GGA-PBEsol gives SnPbHgO2Cl2 (Cm) a mean atomic volume of 21 Å^3/atom.
DFT-LDA gives Sc2GeSe (R-3m) (+1.12% shear, axes [0001] and [1-100]) a density of states N(E) averaged over approximately EF ± 0.2 eV of 0.252 states/eV per atom, a Fermi velocity averaged over the Fermi surface of 5.036 10⁵ m/s, a strain energy of 0.581 meV/atom and a shear stress τ of 0.854 GPa.
PET-OMat-S (machine-learned potential) predicts that HfNbSi (Ima2) has a ΔHf of -0.7 eV per atom.
SevenNet-l3i5 (machine-learned potential) predicts that GaZn5 (P-6m2) has a ΔHf of 0.0 eV per atom.
HISS predicts that Mg3Cd5C4 (P-43m) has a maximum zone-centre phonon frequency ω_max of the modelled cell of 513.6 cm-1.
HSE gives ordered Si0.5Sn0.5 (P6_3mc) (-0.5% (0001) biaxial strain) (remark: without LO-TO splitting) a highest phonon wavenumber at q = 0 (without LO–TO splitting) of 361 cm-1.
GGA-PBEsol gives Be8Se7O (P3m1) a mean high-frequency relative permittivity of 6.199, a directionally averaged lattice thermal conductivity κL at 300 K of 22.02 W/(m·K), a κ_lat ⊥ c at 300 K of 21.69 W/(m·K), a c-axis lattice thermal conductivity at 300 K of 22.70 W/(m·K), an average lattice thermal conductivity of the isotopically pure crystal at 300 K of 24.79 W/(m·K) and a long-wavelength index of refraction (isotropic average) of 2.490.
PET-OMAD-S (machine-learned potential) predicts that Mg2SiSeS3 (P1) has a lowest Γ-point phonon frequency excluding acoustic modes (imaginary reported as negative) of 95.82 cm-1.
HSE predicts that CsRbTl2Hg2S4 (P2) (remark: doubtful) has a reciprocal of the direction-averaged inverse hole effective mass of 1.048 mₑ.
LDA (VWN) gives WFe (Cmmm) a density of states N(E) averaged over approximately EF ± 0.2 eV of 1.159 states/eV per atom.
Measurements on CdSO4 (Pmn21) find a = 6.558, b = 4.698, c = 4.719 Å (diffraction, on the paper's own axes). Measurements on CdSO4 (orthorhombic, Pmn21) at ambient pressure find a density of 4.69 g/cm³ (298 K). r²SCAN predicts that alpha-CdSO4 (Pmn21) (at 8 GPa) has an a of 6.510 angstrom, a unit cell dimension b of 4.527 angstrom, a c lattice constant of 4.577 angstrom, a theoretical density of 5.133 g/cc, a mean nearest-neighbour (NN) spacing of 1.591 angstrom and a shortest S–neighbor distance in the first coordination shell of 1.467 angstrom.
r²SCAN gives W2PtNi (Pmm2) a density of states N(E) averaged over approximately EF ± 0.2 eV of 0.634 states/eV per atom, a Fermi velocity averaged over the Fermi surface of 3.955 10⁵ m/s, a Drude ħω_p (rms average over x, y and z) of 4.955 eV and a (ρλ)_avg over directions of 10.04 10⁻¹⁶ Ω m².
CAM-B3LYP+SOC predicts that LaSc5O9 (Cm) (-2.4% uniaxial strain along [010], other dimensions held) has a calculated smallest direct gap of 8.116 eV.
GGA-PBEsol predicts that K2NbF4 (I4/mmm) has a mean atomic volume of 17 Å^3/atom.
GGA-PBEsol predicts that CdHgZn2S4 (Cm) (+1.5% strain applied along the [010] axis) has a strain energy of 0.975 meV/atom and a uniaxial stress (+ tensile, − compressive) of 0.948 GPa.
PBEsol+U predicts that CdSnSSe (P-6m2) has a lowest Γ-point phonon frequency excluding acoustic modes (imaginary reported as negative) of 34.61 cm-1.
GGA-PBEsol predicts that Nb2N (R-3m) has a density of states N(E) averaged over approximately EF ± 0.2 eV of 0.651 states/eV per atom, a Fermi velocity averaged over the Fermi surface of 4.413 10⁵ m/s, a Drude ħω_p (rms average over x, y and z) of 5.329 eV, an in-plane Drude plasma frequency of 5.300 eV, an intraband plasma energy for polarisation parallel to the c axis of 5.387 eV and a (ρλ)_avg over directions of 8.742 10⁻¹⁶ Ω m².
HSE gives Ti2Te (I4/mmm) a density of states N(E) averaged over approximately EF ± 0.2 eV of 0.500 states/eV per atom and a Fermi velocity averaged over the Fermi surface of 5.331 10⁵ m/s.
GGA-PBEsol predicts that Mg3InGaO6 (R3m) has a shear modulus (VRH average) of 53.30 GPa, a Hill Young's modulus EH of 142.1 GPa, a C11 of 217.5 GPa, a C12 of 118.3 GPa and a C13 of 95.89 GPa.
PET-OMat-S (machine-learned potential) predicts that Mg2Zn3CdSe2Te4 (C2) has a mean atomic volume of 30 Å^3/atom.
BEEF-vdW gives FeB-type TiSi (-1% (001) biaxial strain) a density of states N(E) averaged over approximately EF ± 0.2 eV of 0.314 states/eV per atom, a strain energy of 3.364 meV/atom and a ⟨σ∥⟩ (tension positive) of -3.375 GPa.
PET-MAD-S 1.6 (machine-learned potential) predicts that Ta2Nb2CN (P3m1) (ε_biax = +2% in the (0001) plane, all other strains zero) has a strain energy of 16.70 meV/atom and a ⟨σ∥⟩ (tension positive) of 9.318 GPa.
When Mg3BN3 (P63/mmc) is measured, the volume is 12.46 Å³/atom (diffraction). WC predicts that Mg3BN3 (P4/mmm) (started as Pmmm) has a mean atomic volume of 11 Å^3/atom.
r²SCAN predicts that Ta2Nb2Pt (Cm) (+3.6% strain applied along the [010] axis) (remark: without LO-TO splitting) has a highest phonon wavenumber at q = 0 (without LO–TO splitting) of 239 cm-1.